First-principles data

| Compound | Symmetry | System | Theory | Remark | Result | lab value |
|---|---|---|---|---|---|---|
| half-Heusler ScAuSn | F-43m | (110) surface, 9.1 Å film | PBEsol | - | mean nearest-neighbour (NN) spacing 2.731 Å; slab thickness d between the centres of the outermost atoms 7.265 Å; minimum interatomic distance 2.654 Å | - |
| β-N4Si3 | - | O-for-N substitution (site 2 of 2), 1/16 substitution | PBE | - | unit-cell edge length a 7.711 Å; cell length c 2.948 Å; average distance from the dopant site to its 3 nearest neighbors 1.830 Å; volumetric strain based on volume per atom 1.114 % | - |
| Ni3Sn4 | C2/m | - | MACE-MPA-0 (machine-learned potential) | - | atomic volume 18 Å3/atom | volume = 17.86 Å³/atom (diffraction) |
| RbF | Fm-3m | (001) surface, 10.9 Å film | LDA | - | mean nearest-neighbour (NN) spacing 2.694 Å; slab thickness d between the centres of the outermost atoms 8.207 Å; minimum interatomic distance 2.689 Å | - |
| MgZnO2 | R-3m | (10-10) surface, 3.5 Å film | PBE+D3(BJ) | - | ionization energy 5.1 eV | - |
| AlCMnV | P-6m2 | - | PBEsol | - | N(E) within ~0.4 eV of EF 0.741 states/eV per atom; spin polarization near EF 4.02 %; largest single-site spin moment (m_max) 1.182 Bohr magnetons | - |
| 1T-HfS2 | P-3m1 | ultrathin sheet, number of layers: 2 | MS2 | - | conduction band minimum below the vacuum level 5.2 eV | - |
| InGaSb2 | P3m1 | - | PBEsol | doubtful | C44 19.89 GPa; VRH Poisson's ratio 0.298; HV (empirical estimate) 3.324 GPa; isotropic aggregate VP 3.675 km s⁻¹; polycrystalline transverse sound velocity 1.971 km s⁻¹; Debye temperature (elastic) 207.8 K | - |
| C6NbTa2Ti3 | C2/m | (100) slab, 14.0 Å thick layer | r2SCAN | - | N(E) within ~0.2 eV of EF 0.333 states/eV per atom | - |
| H2Mg2O3 | P-3m1 | - | PBE0@PBE | - | calculated energy band gap 6.6 eV | - |
| FeTa3 | Fm-3m | - | WC | doubtful: it includes the strain energy of another functional's geometry | ΔH_mix from the Im-3m end members Ta and Fe -10.12 meV/atom | - |
| fcc Ni | - | - | PBE | - | bulk elastic modulus 196 GPa | bulk modulus = 186 GPa |